ThCrB4 (Pbam)
functional: r²SCAN + SOC
magnetocrystalline anisotropy energy: 0.0042 meV per magnetic atom

P4mm BaTiO3(110) on R3m Sb2TeSe2(0001)
functional: r²SCAN+rVV10
interfacial dipole: -0.09 eV

La4RuAg3 (P4/mmm), 99Ru Mössbauer effect
functional: r²SCAN
eQV_zz(Ru): 0.11 mm/s
electric field gradient Vzz at Ru: 1.48 ×10²¹ V/m²
EFG asymmetry parameter η at the Ru site: 0.00

BaGeIrO6 (P312)
functional: r²SCAN
1D u_rms(Ba) at 0 K: 0.039 angstrom
1D u_rms(Ge) at 0 K: 0.036 angstrom
1D u_rms(Ir) at 0 K: 0.028 angstrom
1D u_rms(O) at 0 K: 0.056 angstrom

Mg3AsP (P21/m)
functional: r²SCAN+rVV10 and r²SCAN
electron polaron effective mass: 0.54 m₀

tetragonal yttrium niobate (I41/a), yttrium on the niobium site (Y_Nb), Δμ at the growth limit of lowest defect ΔHf
functional: r²SCAN with HSE06 band edges
formation energy at the VBM for charge state +1: 2.50 eV
formation energy at the VBM for charge state -1: 4.61 eV
formation energy at the VBM for charge state -2: 5.73 eV

VMoIrPt (Pmmm)
functional: r²SCAN
modulus of the molybdenum nuclear quadrupole coupling e²Qq/h: 0.608 MHz
max. NQR freq. (Mo): 0.166 MHz
electric field gradient Vzz at Ir: -3.20 ×10²¹ V/m²
EFG asymmetry parameter η at the Ir site: 0.64
modulus of the iridium nuclear quadrupole coupling e²Qq/h: 63.2 MHz
max. NQR freq. (Ir): 33.7 MHz

BaPt2In (R-3m)
functional: r²SCAN
fraction of daylight transmitted by a 10-nm-thick film: 43 %

Ni2Ir (Immm)
functional: r²SCAN + SOC
nickel orbital moment m_orb for S ∥ c: 0.023 μB
iridium orbital moment m_orb for S ∥ c: 0.120 μB
μ_orb of Ni (spins ∥ b): 0.059 μB
μ_orb of Ir (spins ∥ b): 0.094 μB

RaHg4F12 (Im-3m)
functional: r²SCAN
absorptance averaged over the solar spectrum in the opaque limit: 56 %
fraction of daylight transmitted by a 10-nm-thick film: 97 %

Li7AuN2 (Cmmm), 197Au Mössbauer effect
functional: r²SCAN
QS(Au): 0.54 mm/s
electric field gradient Vzz at Au: 4.56 ×10²¹ V/m²
EFG asymmetry parameter η at the Au site: 0.86

CuNb3O8 (P21/c), r2SCAN-optimized structure
functional: G₀W₀@PBE
calculated lowest direct bandgap: 1.53 eV
lab value: smallest direct gap = 1.45 eV (powder, optical absorption edge)

Zr4Fe3Rh (Pmmm)
functional: r²SCAN + SOC
rhodium orbital moment m_orb for S ∥ a: 0.019 μB
rhodium orbital moment m_orb for S ∥ c: 0.016 μB

CrV2O6 (P-1)
functional: r²SCAN+U
electric field gradient Vzz at Cr: 3.27 ×10²¹ V/m²
EFG asymmetry parameter η at the Cr site: 0.74
modulus of the chromium nuclear quadrupole coupling e²Qq/h: 11.8 MHz

LaAgAuAl2 (I-4m2), 197Au Mössbauer spectrum
functional: r²SCAN
QS(Au): -0.37 mm/s
electric field gradient Vzz at Au: -3.48 ×10²¹ V/m²
EFG asymmetry parameter η at the Au site: 0.00

Sr6ZnIn (I4/mmm)
functional: r²SCAN
Sr 4d partial density of states at the Fermi level per eV per Sr atom: 0.45
Zn 3d partial density of states at the Fermi level per eV per Zn atom: 0.003
In 5s partial density of states at the Fermi level per eV per In atom: 0.058
In 5p partial density of states at the Fermi level per eV per In atom: 0.31

anatase TiO2 (I41/amd), interstitial Fe
functional: r²SCAN with HSE06 band edges
remark: further charges may be stable
E_ZPL (hole capture, initial charge +3): 1.88 eV
lattice reorganization energy λ (h⁺ capture, initial q = +3): 1.06 eV
mean energy of the phonons coupled to hole capture by a centre of charge +3: 65 meV
lower-bound estimate of the Huang–Rhys parameter S for hole trapping in charge state +3: 16.3
classical energy barrier for hole capture by multiphonon emission at charge +3: 0.16 eV
luminescence peak if a centre of charge +3 captures a hole radiatively: 0.82 eV

Zr2CrIn (P4/mmm)
functional: r²SCAN
total magnon bandwidth W_mag: 275 meV

PdPt2Ge4 (C2/m)
functional: r²SCAN
electric field gradient Vzz at Pt: 10.3 ×10²¹ V/m²
EFG asymmetry parameter η at the Pt site: 0.70

TaNbIrPd (Pmmm)
functional: r²SCAN
electric field gradient Vzz at Ta: 5.28 ×10²¹ V/m²
EFG asymmetry parameter η at the Ta site: 0.77
max. NQR freq. (Ta): 81.3 MHz
EFG asymmetry parameter η at the Nb site: 0.56

SbI3 on PbFI
functional: HSE06 with a spin-orbit shift
calculated Eg(PbFI): 2.692 eV
calculated Eg(SbI3): 2.416 eV

Si (silicon), aluminum–boron defect pair (Al_Si–B_Si)
functional: HSE06
association energy for EF at midgap (positive if bound): -0.27 eV
association energy for EF at the CBM (positive if bound): -0.27 eV

monoclinic Cu2SiS3(010)/rhombohedral GeSb2Te4(0001) heterointerface
functional: r²SCAN+rVV10 with HSE06 band edges
remark: this method missed its lab check
CBO (Cu2SiS3 relative to GeSb2Te4): 1.58 eV

In0.1875Ga0.8125N/GaN on ZnO(0001)
functional: HSE06 + SOC
remark: this method failed a lab check: barrier for holes
VBO (In0.1875Ga0.8125N relative to GaN): 0.095 eV